Al4P2AsSb (Pm) was studied in PET-OMat-S+D3(BJ) (machine-learned potential) (remark: without LO-TO splitting), where its highest Γ-point phonon frequency equals 423 1/cm. When LiI (Fm-3m) is measured, the highest zone-centre phonon is 144 cm⁻¹ (film, far-infrared transmission). Within MACE-MPA-0+D3(BJ) (machine-learned potential), LiI (P6_3mc) (remark: without LO-TO splitting) is found to have a highest Γ-point phonon frequency of 315 1/cm. Within MACE-MPA-0 (machine-learned potential), La2MoN2O2 (P-6m2) (remark: without LO-TO splitting) is found to have a highest Γ-point phonon frequency of 490 1/cm. Within PET-OMAD-S (machine-learned potential), Mg2GeSiN4 (Pc) (remark: without LO-TO splitting) is found to have a highest Γ-point phonon frequency of 864 1/cm. GeSSe (P3m1) was studied in optB88-vdW (remark: without LO-TO splitting), where its highest Γ-point phonon frequency equals 328 1/cm. Within SevenNet-l3i5 (machine-learned potential), TiCdCu2Se4 (I-42m) (remark: without LO-TO splitting) is found to have a highest Γ-point phonon frequency of 305 1/cm. Within Stillinger-Weber (force field), Zn2CdTe3 (P6_3mc) (remark: without LO-TO splitting) is found to have a highest Γ-point phonon frequency of 271 1/cm. Within MACE-MPA-0 (machine-learned potential), HfTiSr2O6 (Amm2) (remark: without LO-TO splitting) is found to have a highest Γ-point phonon frequency of 778 1/cm.